Crystal, Space group, Method, Average volume per atom [Å³ per atom], measured
MnPd7Ge2, I4/mmm, r²SCAN, 15.8, -
Fe7Si4O16, P2_1/c, r²SCAN, 10.9, -
Na5ICl4, R-3m, r²SCAN, 24.3, -
Zr3SnO7, P21/m, r²SCAN, 14.7, -
NdCu3Fe4O12, Im-3, r²SCAN+U, 10.1, "volume 9.92 Å³/atom (300 K, diffraction)"
LuCu5, F-43m, r²SCAN, 13.7, -
TiTaAlC, P-3m1, r²SCAN, 14.1, -
Cu2HgSiTe4, P-42m, r²SCAN+rVV10, 27.6, -
ZnHfF6, R-3, r²SCAN+rVV10, 13.3, -
MgZn2O3, Cmc2_1, HSE06, 11.9, -
In2GeSe, I-42d, HSE06+D3, 28.4, -
K4SeCl2, I4_1/amd, r²SCAN+rVV10, 33.6, -
Sc2PdAl, P4/mmm, r²SCAN, 18.6, -
FeIr3O8, Immm, r²SCAN, 10.6, -
TlSbP2Se6, P2_1, r²SCAN+rVV10, 27.0, -
NbNiOs, P6_3/mmc, r²SCAN, 13.9, -
Lu3PbC2, P6_3/mmc, r²SCAN, 19.1, -
Hf5Ge4, Pnma, revTPSS, 18.2, -
Ag2BeSnTe4, I-4, r²SCAN+rVV10, 29.9, -
4H hexagonal perovskite BaRhO3, -, r²SCAN, 13.8, volume 13.78 Å³/atom (diffraction)
Sc7Ir2S2, Imm2, r²SCAN, 19.4, -
La4SiO2, Cmcm, r²SCAN, 22.7, -
fcc Sc, -, r²SCAN+rVV10, 25.3, volume 23.41 Å³/atom (diffraction)
enargite-type Cu3SbS4, -, r²SCAN, 19.4, Cu3SbS4 (I-42m): volume 19.49 Å³/atom (diffraction)
Ru2Ir3, C2/c, r²SCAN, 13.9, -
Rb3Sc2Cl9, R-3c, r²SCAN+rVV10, 27.3, -
LiBa8Zn7As8F8, I-4m2, r²SCANh, 21.4, -
PbMgI4, P2/m, HSE06+D3, 36.4, -
PuNiIn5, P4/mmm, r²SCAN, 22.5, -
Sc3GaO6, P1, r²SCAN, 11.4, -
Pr2Ni12As7, P-6, r²SCAN, 14.0, -
orthorhombic perovskite ErAlO3, -, HSE06, 10.0, -